DFT results

Crystal & Space group & System & measured & Method & Remark & Result \\
\hline
InAl4SbAs4 & R3m & -0.5% biaxial strain in the (11-20) plane & - & PET-OMAD-S (machine-learned potential) & - & lowest optical phonon frequency at Γ (imaginary shown as negative) 35.44 1/cm \\
Au3VTe4 & P-43m & - & - & HSE06 & without LO-TO splitting & highest phonon wavenumber at q = 0 (without LO–TO splitting) 258 1/cm \\
RhF$_{3}$ & R-3c & - & - & HLE17 & - & calculated E$_{g}$ 1.41 eV \\
BiFeO$_{3}$ & R-3c & - & BiFeO3 (R3c): volume = 12.47 Å³/atom (295 K, diffraction) & HSE06 & - & atomic volume 11.9 Å3/atom \\